formula & symmetry & experiment & theory & result \\
\hline
BaCa2(CO3)2F2 & Cmcm & density = 3.62 g/cm³ (podlesnoite) & r2SCAN+rVV10 & crystallographic density D$_{x}$ 3.70 g cm⁻³; decomposition energy (negative if stable) -3 meV per atom; cohesive energy E$_{c}$ 6.06 eV/atom \\
Li$_{2}$W$_{2}$O$_{7}$ & P$\bar{1}$ & optical gap = 4.03 eV (powder, absorption onset in UV-Vis diffuse reflectance) & HSE06 & calculated direct gap E$_{g}$^dir 5.20 eV \\